* Na2CrF4 (P4/mmm): r²SCAN+U density 3.02 g/cm^3, energy relative to the most stable decomposition products 167 meV/atom
* La2Bi2Ti3O12 (No. 44): r2SCAN average volume per atom 12.8 Å³/atom
* FeTaV2O8 (P2/m), double counting: following, kelvin: 600: PBEsol+DMFT at 600 K, paramagnetic DMFT band gap in the paramagnetic phase 0.4 eV, largest long-lived local moment along one axis in paramagnetic DMFT 4.6 μ_B, largest DMFT instantaneous on-site magnetic moment (z component) 4.66 μ_B
* LiCrSe2 (No. 164): r2SCAN magnetization M 0.75 μB per atom
* Pb2SnO4 (No. 55): r²SCAN+rVV10 average volume per atom 17.2 Å³/atom
* Pd5PtSn3 (No. 193): r2SCAN average volume per atom 16.8 Å³/atom
* Bi4Al3I13 (Cm): r²SCAN+D4 ΔHf -0.55 eV atom⁻¹
* PCl3 (Pnma): r²SCAN+rVV10 E_latt 48.3 kJ/mol
* lithiated spinel LiTiO2: r2SCAN density 4.00 g/cm^3, energy relative to the most stable decomposition products 38 meV/atom, cohesion energy 5.82 eV atom⁻¹, total density of states (TDOS) at EF 0.35 per eV per atom; vs experiment: LiTiO2 (Fm-3m): density = 3.8 g/cm³ (powder, cubic, disordered Li and Ti)
* PuS (No. 166): r2SCAN magnetization M 0.00 μB per atom
* Rb3AlC8Cl6 (No. 1): a learned potential, on a structure that the potential relaxed and DFT didn't MLIP-relaxed volume (no DFT relaxation) 21.82 Å³/atom, ΔEf with both energy and relaxation from an ML potential instead of DFT -1.176 eV atom⁻¹, ML-potential decomposition energy (negative if stable, structure relaxed by the potential and not by DFT) 24 meV/atom
* Pd3VTe4 (P-43m): PBE largest atomic magnetic moment 0.49 μ_B, magnetization 0.04 T, magnitude of the spin polarization at the Fermi level 28 %, FM stabilisation energy against the most favourable competing order 6 meV per magnetic atom
* α-TeO2 (P41212): r²SCAN+rVV10 average volume per atom 14.6 Å³/atom; vs experiment: volume = 14.70 Å³/atom (diffraction)
* NaTl2Fe3O6 (No. 1): a learned potential, which relaxed it where DFT didn't MLFF-relaxed volume 17.05 Å³/atom, formation energy after relaxation with a machine-learned potential only -1.406 eV atom⁻¹, energy relative to competing phases after MLIP-only relaxation 85 meV/atom
* Ba2SiSe4 (P21/m): HSE06 computed lowest direct bandgap 3.26 eV
* YCo2Si2 (No. 139): r2SCAN shear modulus 109 GPa, tensile modulus 266 GPa
* NaGaH2 (Pnma): r2SCAN magnetization M 0.00 μB per atom
* NbNS4 (No. 2), compare: mixture: BEEF-vdW DFT formation energy E_form (BEEF-vdW) -0.541 eV atom⁻¹, standard deviation σ_BEEF of the formation energy E_f 0.039 eV atom⁻¹, ensemble spread of the energy of decomposition into competing phases 38 meV/atom, ensemble probability of stability against decomposition into its competing phases 48 %
* K2SnGe2O7 (No. 15): r2SCAN average volume per atom 13.8 Å³/atom
* Li2MgSi (No. 216), start: r²SCAN: GW (G0W0 from r²SCAN) computed VBM–CBM gap 0.61 eV
* Sr3NiRhO6 (No. 167): r²SCAN+U average volume per atom 13.3 Å³/atom
* SrCa2TeO6 (P21): r2SCAN density 4.82 g/cm^3, energy relative to the most stable decomposition products 11 meV/atom, cohesion energy 5.14 eV atom⁻¹
* MgInGaTe4 (No. 82): HSEsol computed lowest direct bandgap 2.25 eV, density 5.10 g/cm^3, energy relative to the most stable decomposition products 5 meV/atom
* Ni3Fe3Se5S3 (No. 160): r2SCAN computed VBM–CBM gap 0.00 eV
* LiCa3N5 (No. 160), spin polarization neglected: PBE ΔHf -0.48 eV atom⁻¹
* ScPdSi (P-62m): r2SCAN ΔHf -1.00 eV atom⁻¹
* SrPb2WO6 (R3): HSE06 computed VBM–CBM gap 3.54 eV
* PdGe2 (Pa-3): PBE ΔHf -0.12 eV atom⁻¹
* Ba2AuBi6 (No. 225): r2SCAN density 9.33 g/cm^3, energy relative to the most stable decomposition products 123 meV/atom, cohesion energy 2.81 eV atom⁻¹, total density of states (TDOS) at EF 0.44 per eV per atom
* Cs3Au3As2 (No. 64): r²SCAN+rVV10 ΔHf -0.58 eV atom⁻¹
* Na2PtCl6 (Fm-3m): HSE06 computed VBM–CBM gap 2.96 eV
* Nb2WPd (No. 65): r2SCAN density 11.99 g/cm^3, energy relative to the most stable decomposition products 26 meV/atom, cohesion energy 6.41 eV atom⁻¹, total density of states (TDOS) at EF 0.54 per eV per atom